Computed values

TaZrCN in R3m, no. 160 was studied in DFT (PBEsol), where its computed band gap equals 0.00 eV. Within HSEsol, SnHfS4 in P-3m1, no. 164 is found to have a computed band gap of 1.63 eV. Within PW91, Ta2NbSi6 in C222, no. 21 is found to have a computed band gap of 0.00 eV. Experiment gives Cd3ZnO4 (alloy, Fm-3m) an optical gap of 2.8 eV. Cd3ZnO4 in C2/m was studied in PBE+D3(BJ), where its computed band gap equals 0.00 eV. When Sn3N4 (γ, spinel, Fd-3m) is measured, the band gap is 1.55 eV. Within RPBE, Sn3N4 in P31c is found to have a computed band gap of 0.18 eV. Within HSEsol, RbCdF3 in Pm-3m, no. 221 (on the lattice of RbMnF3) is found to have a computed band gap of 5.17 eV. Within HSE06@PBE, Sn3SiO8 in R-3, no. 148 (+3% biaxial strain in the (10-10) plane, other dimensions held) is found to have a computed band gap of 1.40 eV. Within GW (G0W0@LDA), HfSSe in P2/m, no. 10 is found to have a computed band gap of 0.91 eV.